Calculated properties

Ag2 Cs2 Te4 Zr1 in C222 by DD-r2SCANH with spin-orbit coupling → theoretical E_gap 2.41 eV
O8 Pb2 Te1 U1 in P2₁/c by r2SCAN+rVV10 → elongation of the equilibrium morphology 1.06, flatness of the Wulff polyhedron 1.59, largest {hkl} Wulff area fraction 36 %, mean surface energy of the equilibrium morphology 0.75 J/m^2, formation energy E_f of 5 nm NPs -1.914 eV/atom, equilibrium morphology sphericity 0.84
L21 Co₂FeSi by r2SCAN → minimum swap energy ΔE_swap over pairs of unlike atoms 0.66 eV
NiGeP in P21/c by r2SCAN → bulk modulus B0 132 GPa
Mg1 N3 Ti2(010) slab in Pnma by RPBE (remark: on (010), with the saddle 0.12 eV below the gas) → dissociative adsorption barrier of gas-phase H₂O (RPBE) 0.00 eV
Mo1 O6 Sr3 in R3̄, neutral missing oxygen atom (v_O) by r2SCAN → vacancy-induced change in total magnetic moment 1.99 μB
Sn1 W31(111) slab in Fm3̄m by r2SCAN → specific surface energy 3.43 J/m^2
Cl48 K7 Na1 Rb16 Rh8 in P3̄m1 by HSEsol → mean atomic volume 31.7 Å³/atom
C2 Ca2 Mn2 N1 in C2/m by r2SCAN → formation energy per atom -0.40 eV/atom
O1 Sc4 in Cmce by r2SCAN → bulk modulus B0 80 GPa
hexagonal Li2O2 in P63/mmc by HSE06 → theoretical E_gap 4.40 eV; vs expt.: optical gap = 3.0 eV (powder, 295 K, UV/Vis diffuse reflectance)
N5 Zr8(001) slab in P4̄m2 by r2SCAN+rVV10 → specific surface energy 1.92 J/m^2
CuHgSeCl in Pbam by r2SCAN → mass per unit volume 6.54 g/cm3, energy relative to the most stable decomposition products 2 meV per atom, E_coh 2.52 eV/atom; vs expt.: CuHgSeCl (orthorhombic): density = 6.67 g/cm³ (X-ray density from lattice parameters, X-ray diffraction)
Pd6SnSb in P4/mmm, (101) surface by r2SCAN → specific surface energy 1.23 J/m^2
Ge2 Ni2 U1(102) slab in I4/mmm by r2SCAN → specific surface energy 1.43 J/m^2
HfTiTc in Imma by r2SCAN → shear modulus G 48 GPa, E 133 GPa
B1 Ni6 Zn2 in Fm3̄m by r2SCAN+rVV10 → mean atomic volume 10.6 Å³/atom
Cd3 In2 Te6 in C2 by r2SCAN+rVV10 → formation energy per atom -0.48 eV/atom
In5P3Te3 in Cm by HSE06 → mean atomic volume 30.1 Å³/atom
MgScAlO4 in R3m, (11-20) surface by HSE06, as a correction to r2SCAN+rVV10 → HSE06 ionisation potential (IP) 6.65 eV, E_vac − E_CBM (HSE06, most stable face) 0.50 eV
Bi2 Ni1 Zr6(112̄0) slab in P6̄2m, spin-unpolarized by r2SCAN → specific surface energy 1.42 J/m^2
ζ-Ta₄C₃(0001) slab, sites: 2 by the study of adsorption in the RPA (on RPBE's orbitals and structures) → RPA site-preference energy of CO (top minus best other site) 0.17 eV
SnTaS2 in P63/mmc by r2SCAN → shear modulus G 34 GPa, E 89 GPa
Cu1 Fe1 O3 S1 Sr2 in P4/nmm by r2SCAN → total magnetic moment per atom 0.00 μB/atom